Calculated properties

Ta_{Ti} in tetragonal Cu2TiMg (space group P4/mmm) (12.5% Ta) was studied in PBE, where its unit-cell parameter a equals 3.100 Å, its cell length c equals 6.360 Å, its average distance from the dopant site to its 8 nearest neighbors equals 2.657 Å and its volume change per atom equals 0.124 %. Within PBEsol, Ge substituting for N (site 3 of 3) in SrSi6N8 (space group Imm2) (1 in 16) is found to have a unit-cell parameter a of 8.106 Å, a b-axis length of 9.349 Å, a cell length c of 4.941 Å, an average distance from the dopant site to its 3 nearest neighbors of 2.303 Å and a volume change per atom of 6.044 %. TiTaW2 (space group P-3m1) was studied in r²SCAN, where its unit-cell parameter a equals 4.537 Å and its cell length c equals 11.11 Å. O substituting for Cl in rock-salt KCl (space group Fm-3m) (1 in 16) was studied in PBEsol, where its unit-cell parameter a equals 6.184 Å, its average distance from the dopant site to its 6 nearest neighbors equals 2.941 Å and its volume change per atom equals -1.857 %. Within r²SCAN, orthorhombic SnGe2SiO8 (space group Imm2) is found to have a unit-cell parameter a of 6.238 Å, a b-axis length of 6.356 Å and a cell length c of 5.835 Å. Within PBEsol, triclinic TiZnO3 (space group P-1) is found to have a unit-cell parameter a of 3.166 Å, a b-axis length of 5.813 Å and a cell length c of 6.601 Å. Within PBEsol, Ta (space group Im-3m) is found to have a unit-cell parameter a of 3.284 Å, a calculated density of 16.97 g/cm3, an average nearest-neighbour interatomic distance of 2.844 Å and a mean nearest-neighbour (NN) distance of tantalum for a coordination number of 8 of 2.844 Å. In the lab, it shows a = 3.304 Å and a density of 16.65 g/cm³ (bcc). Sb substituting for Si (next to 4 C) in Si2CGe (space group R3m) (1 in 16) was studied in PBE, where its unit-cell parameter a equals 3.553 Å, its cell length c equals 35.27 Å, its average distance from the dopant site to its 4 nearest neighbors equals 2.323 Å and its volume change per atom equals 4.799 %. Ga_{Si} in orthorhombic TiGeSi (space group F222) (1 in 12) was studied in r²SCAN, where its unit-cell parameter a equals 4.906 Å, its b-axis length equals 8.444 Å, its cell length c equals 8.678 Å, its average distance from the dopant site to its 10 nearest neighbors equals 2.753 Å and its volume change per atom equals 0.628 %. Within PBE, As_{Se} in orthorhombic ZnMgSSe (space group Pmm2) (12.5% As) is found to have a unit-cell parameter a of 3.967 Å, a b-axis length of 4.071 Å, a cell length c of 5.795 Å, an average distance from the dopant site to its 4 nearest neighbors of 2.539 Å and a volume change per atom of 0.170 %. B_{C} (site 3 of 5) in triclinic Si6C5Ge (space group P1) (1 in 10) was studied in PBE, where its unit-cell parameter a equals 3.165 Å, its b-axis length equals 5.706 Å, its cell length c equals 8.662 Å, its average distance from the dopant site to its 4 nearest neighbors equals 1.982 Å and its volume change per atom equals 1.626 %. Ag_{Ni} in rhombohedral FeNiSb (space group R3m) (1 in 8) was studied in r²SCAN, where its unit-cell parameter a equals 4.112 Å, its cell length c equals 10.44 Å, its average distance from the dopant site to its 8 nearest neighbors equals 2.684 Å and its volume change per atom equals 3.110 %. Within PBEsol, Cu2CdSiSe4 (space group I-4) is found to have a unit-cell parameter a of 5.615 Å and a cell length c of 11.22 Å. Within PBEsol, In substituting for Al in AlSb (space group F-43m) (1 in 16) is found to have a unit-cell parameter a of 6.189 Å, an average distance from the dopant site to its 4 nearest neighbors of 2.796 Å and a volume change per atom of 1.002 %. H_{O} (next to 2 Ca and 4 Cd) in monoclinic Cd5CaO6 (space group C2/m) (1 in 12) was studied in PBE, where its unit-cell parameter a equals 17.66 Å, its b-axis length equals 3.425 Å, its cell length c equals 5.864 Å, its average distance from the dopant site to its 6 nearest neighbors equals 2.471 Å and its volume change per atom equals 1.350 %. Within PBE, tetragonal ZnSe (space group I-4m2) (under -1% of biaxial strain in the (001) plane) is found to have a unit-cell parameter a of 4.012 Å and a cell length c of 5.808 Å. Co_{Ir} in tetragonal Al2RhIrRu2Ti2 (space group I4mm) (1 in 4) was studied in r²SCAN, where its unit-cell parameter a equals 4.305 Å, its cell length c equals 11.95 Å, its average distance from the dopant site to its 14 nearest neighbors equals 2.778 Å and its volume change per atom equals -0.804 %. Si_{In} (4-fold site) in monoclinic AlGaIn2O6 (space group Cm) (1 in 6) was studied in PBEsol, where its unit-cell parameter a equals 12.61 Å, its b-axis length equals 3.170 Å, its cell length c equals 5.941 Å, its average distance from the dopant site to its 4 nearest neighbors equals 1.652 Å and its volume change per atom equals 0.455 %. In_{Sn} (next to 4 Hf, 4 Ni and 2 Ti) in orthorhombic Sn2Ni2TiHf (space group Pmn21) (1 in 8) was studied in PBE, where its unit-cell parameter a equals 4.279 Å, its b-axis length equals 8.535 Å, its cell length c equals 6.057 Å, its average distance from the dopant site to its 10 nearest neighbors equals 2.870 Å and its volume change per atom equals 0.320 %. Ti_{In} (site 4 of 6) in monoclinic AlIn6P3Sb4 (space group Cm) (1 in 18) was studied in PBEsol, where its unit-cell parameter a equals 7.562 Å, its b-axis length equals 4.361 Å, its cell length c equals 25.16 Å, its average distance from the dopant site to its 4 nearest neighbors equals 2.524 Å and its volume change per atom equals -0.809 %. Within LDA, zinc-blende CdTe (space group F-43m) is found to have a unit-cell parameter a of 6.422 Å, a calculated density of 6.018 g/cm3, an average nearest-neighbour interatomic distance of 2.781 Å and a mean nearest-neighbour (NN) distance of tellurium for a coordination number of 4 of 2.781 Å. In the lab, CdTe (F-43m) shows a = 6.481 Å and a density of 5.85 g/cm³ (cubic). trigonal Ga4Te3Se (space group P3m1) (under +2.25% of biaxial strain in the (0001) plane) was studied in PBE+D3(BJ), where its unit-cell parameter a equals 4.097 Å and its cell length c equals 16.23 Å. Mg substituting for Li (12-fold site) in Li4CaN2 (space group I41/amd) (6.25% Mg) was studied in PBEsol, where its unit-cell parameter a equals 3.777 Å, its cell length c equals 25.38 Å, its average distance from the dopant site to its 2 nearest neighbors equals 1.945 Å and its volume change per atom equals 2.346 %. Within PBE+D3(BJ), W2HfMoS4Se4 (space group Pm) is found to have a unit-cell parameter a of 6.417 Å, a b-axis length of 3.292 Å, a cell length c of 11.32 Å, a calculated density of 7.807 g/cm3, an average nearest-neighbour interatomic distance of 2.465 Å and an angle between the a and c axes of the conventional cell of 104.9 °. Within PBE, As_{Se} in rhombohedral MgBaSe2 (space group R-3m) (1 in 14) is found to have a unit-cell parameter a of 4.337 Å, a cell length c of 20.97 Å, an average distance from the dopant site to its 3 nearest neighbors of 2.860 Å and a volume change per atom of 0.255 %. rhombohedral Ga6As5Sb (space group R3) was studied in PBEsol, where its unit-cell parameter a equals 7.004 Å and its cell length c equals 20.00 Å. LiCl (space group R-3m) (under +1% of biaxial strain in the (111) plane) was studied in PBEsol, where its unit-cell parameter a equals 3.614 Å and its cell length c equals 8.763 Å. Within PBE, Al substituting for Zn in MnZnS2 (space group Cm) (1 in 8) is found to have a unit-cell parameter a of 6.597 Å, a b-axis length of 3.863 Å, a cell length c of 6.790 Å, an average distance from the dopant site to its 4 nearest neighbors of 2.297 Å and a volume change per atom of -0.616 %. Within PBEsol, Pt_{Co} (site 3 of 3) in orthorhombic NiCo3B2 (space group Cmmm) (5.56% Pt) is found to have a unit-cell parameter a of 4.200 Å, a b-axis length of 6.987 Å, a cell length c of 7.006 Å, an average distance from the dopant site to its 15 nearest neighbors of 2.507 Å and a volume change per atom of 1.924 %. Within PBEsol, cubic LiH (space group Fm-3m) is found to have a unit-cell parameter a of 3.980 Å. Experimentally, it has a = 4.093 Å (fcc, 298 K). Within r²SCAN, monoclinic Si8C7Ge (space group Pm) is found to have a unit-cell parameter a of 5.539 Å, a b-axis length of 3.137 Å, a cell length c of 10.63 Å and an angle between the a and c axes of the conventional cell of 99.89 °. Within PBE+D3(BJ), monoclinic PtPdCl4 (space group Pc) is found to have a unit-cell parameter a of 5.058 Å, a b-axis length of 8.692 Å, a cell length c of 6.250 Å, a calculated density of 5.381 g/cm3, an average nearest-neighbour interatomic distance of 2.311 Å and an angle between the a and c axes of the conventional cell of 95.31 °.